Calculated properties

Ti2Sn3S7Se3 (P3m1), -1.5% uniaxial strain along [11-20] by rVV10 => mean atomic volume 22.9 A^3/atom
L21 TiCo2Ge by r2SCAN => a-axis length 5.804 angstrom, mass per unit volume 8.099 g/cm3, mean nearest-neighbor separation 2.513 angstrom, shortest Ge nearest-neighbour distance 2.513 angstrom, d_max from Ge to its first coordination shell 2.513 angstrom [experiment: a = 5.807 Å]
CaAu2GeS4 (I222) by r2SCAN => mean atomic volume 24.1 A^3/atom
TaZnGaAl (I-4m2) by r2SCAN => intrinsic resistivity at 300 K 15.0 μΩ cm
HfZrCoNi (Amm2), +1% biaxial strain in the (001) plane by r2SCAN => mean atomic volume 16.1 A^3/atom
Cs2SeBr6 (Fm-3m) by RS-DDH => calculated minimum direct band gap 3.463 eV
MgBeZn2S4 (P3m1) by PBEsol => static εr 8.3
ordered Sc0.75Al0.25N (Cmmm), -1.5% biaxial strain in the (001) plane, other dimensions held by M05-2X => calculated minimum direct band gap 4.057 eV
RuGa2 (Fddd), -1% biaxial strain in the (100) plane by r2SCAN => E_strain 3.398 meV atom⁻¹, mean in-plane normal stress in the tension-positive convention -3.953 GPa
MgTe (R3m) by PBEsol (remark: without LO-TO splitting) => ω_max(Γ) 269 cm-1
Y2Si3 (Fdd2) by TM (remark: doubtful: it includes the strain energy of another functional's geometry) => formation energy from the elements -0.78 eV/atom
LiSr2NSe (P4/mmm) by SevenNet-l3i5 (machine-learned potential) (remark: without LO-TO splitting) => ω_max(Γ) 501 cm-1
Cd5ZnSe6 (P3m1) by B3LYP+SOC => calculated energy gap 1.61 eV
L12 HfPt3 (Pm-3m), -1.5% biaxial strain in the (001) plane by PBEsol => mean density of states in a window of roughly ±0.2 eV centred on EF 0.068 states/eV per atom, E_strain 9.409 meV atom⁻¹, mean in-plane normal stress in the tension-positive convention -6.510 GPa
GaAl3P2Sb2 (P-4m2), +2% uniaxial strain along [001] by r2SCAN (remark: without LO-TO splitting) => ω_max(Γ) 406 cm-1
Zr2AuZn (P4/mmm) by LDA => mean atomic volume 17.9 A^3/atom